Calculated properties

Fe₄RuV₅ (#123) was studied in PBEsol+DMFT, where its maximum PM-phase persistent d-shell moment equals 0.844 Bohr magnetons, its maximum equal-time d-shell moment equals 1.885 Bohr magnetons and its quasiparticle mass renormalization equals 1.839. 1T-SiTe₂ (+1.5% uniaxial deformation along [112̄0]) was studied in HISS (remark: doubtful: the k-mesh, or the interpolation on it, may be too coarse), where its density of states within about 0.2 eV of the Fermi energy equals 0.283 states/eV per atom and its ⟨vF⟩ equals 5.105 10⁵ m/s. In₂Au (#62) ((010) biaxial strain, ε = -2%) was studied in DFT-PBEsol (remark: doubtful), where its strain energy equals 4.986 meV/atom. In the lab, unstrained In6WO12 (R-3) shows a volume of 12.19 Å³/atom (diffraction). In6WO12 (R-3) (-0.75% biaxial strain in the (11-20) plane) was studied in DFT-r2SCAN, where its mean atomic volume equals 12.3 Å³ per atom. VRb₂I₅Br (#107) was studied in SevenNet-0 (machine-learned potential) (remark: doubtful: it relaxed to a cell whose proportions differ from the given one's by over 8%), where its formation enthalpy equals -1.12 eV atom⁻¹. CdSc2HfO6 (P-6m2) was studied in vdW-DF3-opt1, where its mean atomic volume equals 13.2 Å³ per atom. Within PET-OMAD-S (machine-learned potential), MgHgSe2 (P1) is found to have a mean atomic volume of 27.4 Å³ per atom. Within rSCAN, Hg2Sn2STe3 (Pmmm) is found to have a density of states within about 0.2 eV of the Fermi energy of 0.347 states/eV per atom. Experiment gives unstrained ZnSe (F-43m) a hole mass of 0.6 m_e (density-of-states). Within DFT-PBEsol, wurtzite ZnSe (P63mc) (+3% uniaxial strain along [11-20]) is found to have a mh* (harmonic average over directions) of 0.262 m_e, a strain energy of 4.611 meV/atom and an axial stress under uniaxial loading (tensile positive) of 2.179 GPa. In experiments on Fe2O3 (R-3c), the saturation moment per atom is 0.002 μB (α (hematite), in a saturating field, along perpendicular to [111], weak ferromagnetic moment of canted antiferromagnet). alpha-Fe₂O₃ was studied in DFT-r2SCAN, where its magnetization M equals 2.00 μB/atom. BiSnCaBaO₆ (#216) was studied in DFT-HSE06 (remark: doubtful: it includes the strain energy of another functional's geometry), where its formation enthalpy equals -1.91 eV atom⁻¹. Within M06-HF, GaLaTeSe (#6) is found to have a theoretical direct gap Eg,dir of 5.312 eV. R-Nb₂O₅ (#12) ((010) biaxial strain, ε = +1%) was studied in MACE-MPA-0+D3(BJ) (machine-learned potential), where its strain energy equals 2.013 meV/atom and its ⟨σ∥⟩ (tension positive) equals 2.187 GPa. Co₇Ti (#187) (+1.5% biaxial strain parallel to (0001), zero out-of-plane strain) was studied in DFT-r2SCAN (remark: doubtful), where its density of states within about 0.2 eV of the Fermi energy equals 0.927 states/eV per atom, its spin polarisation of the electronic states near the Fermi level equals -71.58 %, its largest single-site spin moment (m_max) equals 1.871 Bohr magnetons, its strain energy equals 6.869 meV/atom and its ⟨σ∥⟩ (tension positive) equals 6.785 GPa. Within DFT-r2SCAN, HfZrSnS6 (P3m1) is found to have a density of states within about 0.2 eV of the Fermi energy of 0.367 states/eV per atom. Within DFT-HSE06, Pb2Mg6Se4Te3S (Fmm2) is found to have a mean atomic volume of 31.3 Å³ per atom. Pd₄CoFe₅ (#65) was studied in SevenNet-l3i5 (machine-learned potential), where its lowest q = 0 optical phonon frequency ν_opt (minus sign if imaginary) equals 37.80 cm^-1. Within DFT-r2SCAN, NiRh₂Cs₂S₄ (#67) is found to have a formation enthalpy of -0.86 eV atom⁻¹. Within PBEsol+U, Mg₃CuO₄ (#166) (using the CdMg₃O₄ cell parameters) is found to have a density of states within about 0.2 eV of the Fermi energy of 0.494 states/eV per atom, a spin polarisation of the electronic states near the Fermi level of -100 % and a largest single-site spin moment (m_max) of 0.526 Bohr magnetons. CuRuMoW (#25) (under 7.5 GPa pressure) was studied in DFT-PBEsol, where its density of states within about 0.2 eV of the Fermi energy equals 0.728 states/eV per atom and its ⟨vF⟩ equals 4.039 10⁵ m/s. Within DFT-r2SCAN, Co₂Mn₂Hf₃ (#12) is found to have a magnetization M of 1.17 μB/atom. Within DFT-HSE06, Li2Ba2AsBi (Ama2) is found to have a mean atomic volume of 30.2 Å³ per atom. When CdTe (F-43m) is measured, the hole mass is 0.72 mₑ (of the heavy hole) and the shear modulus is 14.2 GPa. When CdTe (cubic, F-43m) is measured, the Young's modulus is 36.52 GPa. Within rev-vdW-DF2, CdTe (#164) is found to have a mh* (harmonic average over directions) of 0.595 m_e, a shear modulus (VRH average) of 7.95 GPa, a VRH Young's modulus of 21.11 GPa, an elastic modulus C11 of 47.55 GPa and an elastic modulus C12 of 20.30 GPa. Within DFT-r2SCAN, PtCo₄Ir₃ (#99) (remark: doubtful) is found to have a formation enthalpy of 0.05 eV atom⁻¹.